First-principles data

## ScCu3Se3 [C2/m], treated as non-magnetic
r2SCAN results
volume: 18.8 Å³ per atom

## magnesium sulfite [R-3]
vdW-DF3-opt2 results
volume: 12.3 Å³ per atom

## ScLiSi2O6 pyroxene [C2/c]
r2SCAN results
volume: 11.1 Å³ per atom
measured: volume 11.01 Å³/atom (diffraction)

## Co9P [P4/m]
PBE results
volume: 10.8 Å³ per atom

## Na2NiO2 [Immm]
PBE results
volume: 12.7 Å³ per atom
measured: Na2NiO2 (Cmc21): volume 11.84 Å³/atom (diffraction)

## KPt4Sn2 [I4/mcm]
PBE results
volume: 21.2 Å³ per atom

## NaLaO2 [I41/amd]
r2SCAN+rVV10 results
volume: 16.2 Å³ per atom

## CdPb2F6 [P-3m1]
r2SCAN results
volume: 15.9 Å³ per atom